{"compound": "MoP2", "space_group": "Cmc21, #36", "system": "(100) surface plane, slab thickness = 9.4 Å", "method": "SevenNet-l3i5 (machine-learned potential)", "surface energy [J/m^2]": 1.58}
{"compound": "MnZn", "space_group": "Pm-3m, #221", "system": "neutral V(Mn) center, 32-site supercell, μ_Zn at the Zn-rich limit", "method": "GGA-PBEsol", "energy of formation [eV]": 0.69}
{"compound": "Al7P6As", "space_group": "Cm, #8", "system": "neutral V(Al) center (site 4 of 7), supercell size: 42 atoms, reference: pure elements", "method": "GGA-PBEsol", "remark": "doubtful", "energy of formation [eV]": 4.84}
{"compound": "rock-salt TiN", "system": "(001) surface plane, slab thickness = 4.2 Å", "method": "PET-MAD-S 1.6 (machine-learned potential)", "surface energy [J/m^2]": 1.53}
{"compound": "PbSi2C3", "space_group": "Imm2, #44", "system": "Ge(Si) center, 1-in-10 replacement", "method": "GGA-PBE", "substitution energy E_sub [eV]": 1.26}
{"compound": "LuIn3", "space_group": "Pm-3m, #221", "system": "Sc(Lu) center, 1-in-8 replacement", "method": "LAK", "remark": "doubtful", "mean density of states in a window of roughly ±0.4 eV centred on EF [states/eV per atom]": 0.351}
{"compound": "P", "system": "Sb(P) center in a sheet, 1-in-32 replacement", "method": "HSE06@PBE", "remark": "doubtful", "E_vac − E_VBM [eV]": 6.59}
{"compound": "GeSi3", "space_group": "Cm", "system": "P substituting for Si (site 4 of 6), 4.17% P", "method": "GGA-PBE", "lattice parameter along the a axis [Å]": 14.49, "b lattice parameter [Å]": 3.904, "c [Å]": 6.775, "mean dopant–neighbour distance over the 4 closest atoms [Å]": 2.404, "relative variation of the volume per atom [%]": -0.285}
{"compound": "ordered Hf0.5Ti0.5CuGe", "space_group": "I4mm, #107", "system": "(100) surface plane, slab thickness = 3.7 Å", "method": "GGA-PBEsol", "vacuum work function [eV]": 4.22}
{"compound": "Hg2ZnS2Se", "space_group": "P3m1, #156", "system": "(11-20) surface plane, slab thickness = 4.2 Å", "method": "MACE-MPA-0+D3(BJ) (machine-learned potential)", "surface energy [J/m^2]": 0.29}
{"compound": "LaPt2GeSi", "space_group": "Pmm2, #25", "method": "PET-OMat-S (machine-learned potential)", "bulk elastic modulus [GPa]": 129}
{"compound": "ordered TlGaSe1.5Te0.5", "space_group": "R3m, #160", "system": "Sb(Se) center (site 3 of 3), with 8.33% antimony", "method": "r²SCAN+D4", "computed electronic gap between occupied and empty levels [eV]": 0.000}
{"compound": "Cd2ZnTe3", "space_group": "P3m1, #156", "system": "neutral V(Cd) center (site 2 of 2), 24 atoms/cell", "method": "GGA-PBE", "remark": "doubtful: the moment doesn't fit the electron count, so bands are partly filled on this k-mesh", "total spin moment ms of the cell [Bohr magnetons]": 0.740, "maximum local spin moment [Bohr magnetons]": 0.054}
{"compound": "tr3-CaSi2", "system": "neutral V(Ca) center, 48-site supercell, μ_Si at the Si-rich limit", "method": "SevenNet-0 (machine-learned potential)", "energy of formation [eV]": 1.06}
{"compound": "NiAg3In8", "space_group": "P422, #89", "method": "GGA-PBEsol", "remark": "doubtful: it includes the strain energy of another functional's geometry", "mixing enthalpy with respect to I4/mcm AgIn2 and I4/mcm NiIn2 [meV/atom]": 15.44}
{"compound": "Al2Cu", "system": "(001) slab, approximately 13 Å thick, {111} in cubic notation", "method": "r²SCAN", "mean density of states in a window of roughly ±0.2 eV centred on EF [states/eV per atom]": 0.339}
{"compound": "PdTe", "system": "(11-20) slab, ≈10 Å thick, Pd → Ca substitution at the outermost Pd sites", "method": "GGA-PBE", "vacuum work function [eV]": 3.91}
{"compound": "RuCu2Al6", "space_group": "P-3m1, #164", "system": "(10-10) surface plane, slab thickness = 14.1 Å", "method": "GGA-PBE", "mean nearest-neighbour (NN) spacing [Å]": 2.481, "separation of the film's two opposite outermost atomic planes [Å]": 12.84, "shortest nearest-neighbor distance [Å]": 2.426}
{"compound": "Sn4S7Se", "space_group": "R3m", "system": "As substituting for S (site 2 of 3), 1 in 14", "method": "PW91", "remark": "doubtful: it includes the strain energy of another functional's geometry", "substitution energy E_sub [eV]": 1.77}
{"compound": "Na2SeO4", "space_group": "Fddd, #70", "system": "(010) surface plane, slab thickness = 7.8 Å", "method": "vdW-DF-cx", "E_vac − E_VBM [eV]": 6.73}
{"compound": "In2GaAl3As6", "space_group": "C2/m, #12", "system": "(100) surface plane, slab thickness = 20.4 Å", "method": "vdW-DF", "vacuum work function [eV]": 4.33}
{"compound": "costibite (CoSbS)", "system": "(100) surface plane, slab thickness = 9.1 Å", "method": "MACE-MPA-0 (machine-learned potential)", "surface energy [J/m^2]": 1.04}
{"compound": "CsKSnCl6", "space_group": "F-43m, #216", "method": "PBE+D3(BJ)", "computed lowest direct bandgap [eV]": 2.473}
{"compound": "CdHgZnTe3", "space_group": "Imm2, #44", "system": "(010) surface plane, slab thickness = 6.7 Å", "method": "r²SCAN", "conduction band minimum below the vacuum level [eV]": 3.77}
{"compound": "SiTiN2", "space_group": "R-3m, #166", "system": "W(Ti) center, 1-in-7 replacement", "method": "GGA-PBE", "mean density of states in a window of roughly ±0.4 eV centred on EF [states/eV per atom]": 0.253}
{"compound": "Sb2SeTe2", "space_group": "Pm, #6", "system": "nanosheet, 1 monolayer", "method": "DFT-LDA", "remark": "doubtful", "E_vac − E_VBM [eV]": 5.04}
{"compound": "SrSi2", "space_group": "P4132", "method": "revTPSS", "remark": "doubtful: it includes the strain energy of another functional's geometry", "enthalpy of formation [eV/atom]": -0.44, "lab value": "SrSi2 (I41/amd): formation enthalpy = -120.9 kJ/mol (298 K, Knudsen effusion mass spectrometry and weight loss)"}
{"compound": "YAl2Ge2", "space_group": "P-3m1, #164", "system": "Si(Ge) center, 1-in-12 replacement", "method": "PET-MAD-S 1.6 (machine-learned potential)", "substitution energy E_sub [eV]": 0.20}
{"compound": "Bi2Se3", "system": "nanosheet", "method": "PBE+D3(BJ)", "E_vac − E_VBM [eV]": 5.89}
{"compound": "Mo3SSe3Te2", "space_group": "Cm", "system": "sheet, 2 layers", "method": "DFT-LDA", "computed band gap Eg [eV]": 1.04}
{"compound": "TiTa2", "space_group": "P-3m1, #164", "system": "(0001) surface plane, slab thickness = 5.7 Å", "method": "SevenNet-0 (machine-learned potential)", "surface energy [J/m^2]": 2.61}
{"compound": "Co4GeSi3", "space_group": "R3", "system": "neutral Co-on-Ge antisite, 32-atom cell", "method": "GGA-PBE", "total spin moment ms of the cell [Bohr magnetons]": 4.96, "maximum local spin moment [Bohr magnetons]": 1.786}